DFT results

Formula & Space group & Theory & Remark & Bulk elastic modulus [GPa] & expt. \\
\hline
MnFeNi2 & Pmmm, No. 47 & MACE-MPA-0 (machine-learned potential) & doubtful: it relaxed to a cell whose proportions differ from the given one's by over 8% & 153 & - \\
InSbSeTe2 & R3m, No. 160 & PET-OMAD-S+D3(BJ) (machine-learned potential) & - & 47 & - \\
CuSn4 & Ccce, No. 68 & MACE-MPA-0 (machine-learned potential) & - & 49 & - \\
ScAlO3 & R3c & PBE & - & 179 & ScAlO3 (Pnma): bulk modulus = 218 GPa (isothermal equation of state from diffraction to 5.2 GPa) \\